Computed values

naquite (iron monosilicide) was studied in MACE-MPA-0 (machine-learned potential), where its volume equals 10.7 Å³ per atom.
Mg3CdH2F6 in C2/m was studied in DFT (PBEsol), where its volume equals 12.1 Å³ per atom.
ordered Mg₀.₅Zn₀.₅O in R3̄m was studied in DFT-LDA, where its volume equals 9.2 Å³ per atom.
Within MACE-MPA-0 (machine-learned potential), AlIn₂Sb₂As in P3m1 is found to have a volume of 31.7 Å³ per atom.
Within DFT (PBEsol), ordered Si₀.₈₇₅Ge₀.₁₂₅ in Cm is found to have a volume of 20.3 Å³ per atom.
Mg6SiSn2 in Immm was studied in PET-OMAD-S (machine-learned potential), where its volume equals 24.0 Å³ per atom.
GaInPAs in Pmm2 was studied in optB88-vdW, where its volume equals 25.0 Å³ per atom.
Within r2SCAN meta-GGA, Sn2GeSi5C4 in Pm is found to have a volume of 15.0 Å³ per atom.
TaRe in Cmmm was studied in DFT-LDA, where its volume equals 15.6 Å³ per atom.
Be₂PI in R3m was studied in PBE+D3(BJ), where its volume equals 19.6 Å³ per atom.
Within MACE-MPA-0 (machine-learned potential), half-Heusler MnCoSb in F-43m is found to have a volume of 16.8 Å³ per atom.
Within DFT (PBEsol), MgCd₂Se₃ in I4̄m2 is found to have a volume of 27.5 Å³ per atom.
Zn2LaCAs in P4mm was studied in DFT (PBE), where its volume equals 19.4 Å³ per atom.
Within DFT-LDA, ScSi2NbO8 in I-4m2 is found to have a volume of 10.1 Å³ per atom.
Ir4Pt2NiPdSi8 in Cm was studied in DFT (PBEsol), where its volume equals 14.1 Å³ per atom.
Experimentally, Pd (Fm-3m) has a volume of 14.75 Å³/atom (diffraction). Within WC, palladium (Pd) in Fm3̄m is found to have a volume of 14.6 Å³ per atom.